DFT results

crystal & symmetry & system & functional & result & experiment \\
\hline
Sc$_{15}$AcTe$_{16}$ & #164 & - & r2SCAN & calculated band gap 0.00 eV & - \\
Zn$_{3}$Cs$_{2}$S$_{4}$ & #72 & - & r2SCAN & cell volume per atom 25.7 Å^3/atom & - \\
Cs2MgBr4 & Pnma & - & DD-r2SCANH with spin-orbit coupling & calculated band gap 7.20 eV & - \\
RhTlTe$_{2}$ & #166 & - & r2SCAN+rVV10 & cell volume per atom 26.3 Å^3/atom & - \\
SnLa$_{3}$O & #221 & - & r2SCAN+rVV10 & ρ 7.17 g/cm3; E$_{hull}$ (compound itself excluded from the hull) -13 meV atom⁻¹; energy of cohesion 5.52 eV per atom; density of states at the Fermi level 0.89 per eV per atom & - \\
MgTi2O2(PO4)2 & P21/c & - & HSE06 & calculated minimum direct band gap 5.19 eV & band gap 3.37 eV (powder, diffuse reflectance) \\
Li$_{29}$MgZnO(CN$_{2}$)$_{15}$(NH$_{2}$) & #8 & - & r2SCAN & compression modulus 50 GPa & - \\
SnLa$_{2}$O$_{2}$ & #139 & - & r2SCAN & ρ 5.94 g/cm3; E$_{hull}$ (compound itself excluded from the hull) -10 meV atom⁻¹; energy of cohesion 6.10 eV per atom; density of states at the Fermi level 0.31 per eV per atom & - \\
FeGaAl & I4mm & - & r2SCAN & cell volume per atom 12.9 Å^3/atom & - \\
RbPtGa6 & P4/mmm & (111) surface & r2SCAN & E$_{vac}$ − E$_{F}$ 3.05 eV & - \\
Mo$_{2}$Nb$_{3}$ScN$_{6}$ & #174 & - & r2SCAN & cell volume per atom 10.6 Å^3/atom & - \\
Ir$_{2}$K$_{6}$O$_{9}$ & #63 & - & r2SCAN & largest local moment 0.67 Bohr magnetons; volume magnetization μ$_{0M}$ 0.00 T; lowest energy among non-FM spin configurations, referenced to FM -4 meV per magnetic atom & - \\